First-principles data

| formula | space group | system | functional | remark | result | experimental value |
|---|---|---|---|---|---|---|
| C5H4O3 | P21/c | at 4 GPa | DD-PBE0 | - | calculated Eg (direct) 5.867 eV | - |
| Cu4Ag3Pt | Pmm2, orthorhombic | (100) in-plane biaxial strain of +0.5% | EAM (force field) | - | E(ε) − E(0) 0.170 meV atom⁻¹; average of the two in-plane principal stresses (tension taken as positive) 0.364 GPa | - |
| Cu2Ag2O3 | I4_1/amd, tetragonal | pressure: 6 GPa | r2SCAN meta-GGA | - | cell parameter a 5.756 angstrom; lattice parameter c 10.70 angstrom; density 7.321 g cm⁻³; average distance from each atom to its closest neighbor 1.943 angstrom; smallest first-neighbour distance of oxygen 1.884 angstrom; longest O–neighbour distance in the first coordination sphere 2.049 angstrom | Cu2Ag2O3 (I41/amd) at ambient pressure: a = 5.898, c = 10.714 Å (single crystal, single-crystal X-ray diffraction) |
| ZnCd2S2Te | P3m1, trigonal | +1.5% strain along [1-100], no Poisson relaxation | DFT-LDA | - | calculated band gap 0.00 eV | - |
| CuCo2Mo | I4/mmm, tetragonal | - | DFT (PBEsol) | - | calculated band gap 0.00 eV | - |
| AuBF5 | P4/n, tetragonal | - | r²SCAN-L | doubtful: differences from other cells or methods may come from unequal k-meshes, smearings or other settings | DOS near EF (about ±0.4 eV) 0.154 states/eV per atom | - |
| AlAg2 | Cmcm, orthorhombic | - | OFR2 | - | ΔHf -0.08 eV/atom | - |
| Sr2CaMgCu4Sb4 | C2/m | -1% biaxial strain in the (001) plane | r2SCAN meta-GGA | - | cell parameter a 18.05 angstrom; unit-cell parameter b 4.405 angstrom; lattice parameter c 7.758 angstrom; density 5.805 g cm⁻³; average distance from each atom to its closest neighbor 2.773 angstrom; smallest first-neighbour distance of magnesium 2.963 angstrom | - |
| Ba2Mg4CoPt | Amm2 | Amm2 order with 44% unlike pairs | DFT (PBEsol) | - | DOS near EF (about ±0.4 eV) 0.765 states/eV per atom; spin polarization near the Fermi level -3.95 %; maximum site-projected spin moment 0.285 μ_B; energy relative to the Amm2 ordering with 67% unlike pairs -0.995 meV atom⁻¹ | - |
| NiRb3O2 | P4_2/mnm, tetragonal | (001)-layered antiferromagnetic order | DFT (PBEsol) | - | magnetic moment per atom 0.00 μ_B/atom | - |
| AlFe2Re | F-43m, cubic | - | SevenNet-0 (machine-learned potential) | - | volume per atom 12.9 A^3/atom | - |
| Pt3PdSi4 | P-1, triclinic | -4.5% [100] uniaxial strain | SevenNet-0 (machine-learned potential) | - | E(ε) − E(0) 9.280 meV atom⁻¹; uniaxial stress σ (positive in tension) -4.483 GPa | - |